DFT results

crystal  symmetry  case  expt.  theory  remark  result
Li2TaPO6  R3  neutral P vacancy, 40-atom cell, from the pure elements  -  AM05  doubtful: it includes the strain energy of another functional's geometry  defect formation energy 15.55 eV
cubic Nb3Sb  Pm-3n  -  volume = 18.24 Å³/atom (diffraction)  SevenNet-0 (machine-learned potential)  -  volume 18.7 Å³/atom
θ-Ga2Cu  -  point defect Li_Cu, on 1 of 8 sublattice sites  -  LDA  -  substitution energy E_sub -0.29 eV
orthorhombic CsO3Cl  Pmn21  -  -  GGA-PBE  -  calculated direct gap Eg,dir 5.343 eV
orthorhombic RuC2  Pmmn  (100) facet, 3.8 Å thick layer  -  r²SCAN  -  density of states within about 0.2 eV of the Fermi energy 0.778 states/eV per atom
L12 TiZn3  Pm-3m  -  -  r²SCAN  doubtful: it includes the strain energy of another functional's geometry  E_f -0.21 eV/atom
cubic CoMnBe2  Fm-3m  point defect Ni_Co, on 1 of 8 sublattice sites  -  PET-OMat-S (machine-learned potential)  -  substitution energy E_sub -0.15 eV
hexagonal MoWSe4  P-6m2  -  Mo0.5W0.5Se2 (monolayer, P63/mmc): optical gap = 1.63 eV (monolayer, 12 K, photoluminescence)  rev-vdW-DF2  -  calculated maximum bandgap in the neighbourhood of the Fermi energy 0.892 eV; calculated ε(lowest unoccupied) − ε(highest occupied) 0.892 eV
monoclinic SnGeSe4  C2/m  ultrathin sheet, 2 layers thick  -  PBEsol+D3(BJ)  -  electron affinity χ 5.50 eV
cubic Pb4Se3S  Pm-3m  -  -  WC  -  volume 28.4 Å³/atom
orthorhombic WRuO5  Pmma  -  -  r²SCAN  -  cell length a 6.874 Å; lattice constant b 3.735 Å; cell length c 6.233 Å
orthorhombic ReMoW2S8  Pmm2  point defect Ta_W (site 1 of 2), on 1 of 4 sublattice sites  -  MACE-MPA-0 (machine-learned potential)  doubtful: it includes the strain energy of another functional's geometry  substitution energy E_sub -0.95 eV